Ti2Pd2GeSi in Pmn21; revTPSS (remark: doubtful: the average over energy may be far from the value at the Fermi level itself, and can even change the other way); density of states within about 0.4 eV of the Fermi level: 0.479 states/eV per atom
PdNi in R-3m; DFT-LDA; density of states within about 0.4 eV of the Fermi level: 1.514 states/eV per atom; spin polarisation near the Fermi level: -56.63 %; largest spin moment on one atom: 0.818 μB
MnTe in Cmcm, #63, -3% uniaxial strain along [010], other dimensions held; GGA-PBEsol; density of states within about 0.4 eV of the Fermi level: 0.781 states/eV per atom; largest spin moment on one atom: 3.290 μB; energy relative to the unstrained cell: 6.814 meV/atom; uniaxial stress, positive in tension: -2.914 GPa [lab value: unstrained MnTe (NiAs type, P63/mmc): ordered moment = 5 μB (for Mn)]
ThCr2Si2-type LaCo2P2 in I4/mmm, spins ferromagnetic; WC; density of states within about 0.4 eV of the Fermi level: 0.776 states/eV per atom; spin polarisation near the Fermi level: 17.84 %; largest spin moment on one atom: 0.398 μB [lab value: LaCo2P2 (I4/mmm): ordered moment = 0.44 μB (for Co, by neutron diffraction, on a polycrystal)]